First-principles data

formula & symmetry & case & method & remark & highest-frequency Γ mode without LO–TO splitting [cm^-1] & observed \\
\hline
cubic diamond (C) & - & -0.5% isotropic strain within the (001) plane & PBE+D4 & without LO-TO splitting & 1318 & unstrained C (diamond, Fd-3m): highest zone-centre phonon 1333 cm⁻¹ (single crystal, confocal micro-Raman) \\
hexagonal Ga$_{2}$AuBi$_{3}$ & P6/mmm & - & PET-OMAD-S (machine-learned potential) & without LO-TO splitting & 146 & - \\
tetragonal KBiZr$_{2}$O$_{6}$ & P4/mmm & - & CHGNet 0.3.0 (machine-learned potential) & without LO-TO splitting & 715 & - \\
trigonal Sb$_{3}$Se$_{2}$S & P$\bar{3}$m1 & - & PET-MAD-S 1.6 (machine-learned potential) & without LO-TO splitting & 197 & - \\
rutile GeO$_{2}$ & - & - & LDA & without LO-TO splitting & 841 & highest zone-centre phonon 873 cm⁻¹ (rutile-type, 300 K, micro-Raman spectroscopy) \\
cubic CsRbSbTlCl$_{6}$ & F$\bar{4}$3m & - & rev-vdW-DF2 & without LO-TO splitting & 258 & - \\
hexagonal LiBaAs & P$\bar{6}$m2 & +1.2% isotropic strain within the (0001) plane & RPBE & without LO-TO splitting & 350 & - \\
hexagonal Mg$_{6}$LuSc & P$\bar{6}$m2 & - & PBE & doubtful; without LO-TO splitting & 405 & - \\
B1 YbTe & - & - & LDA & without LO-TO splitting & 133 & zone-centre TO phonon 98 cm⁻¹ (IR) \\
PbO & - & sheet, +0.5% uniaxial strain along a shortest lattice vector & r2SCAN & without LO-TO splitting & 538 & - \\
Al3GaAs4 & P-43m & -1.5% biaxial strain in the (111) plane & PBEsol & without LO-TO splitting & 382 & - \\
monoclinic SnSi$_{2}$GeO$_{8}$ & C2 & uniaxially strained by +3.6% along [010], zero transverse strain & PET-OMat-S (machine-learned potential) & without LO-TO splitting & 1063 & - \\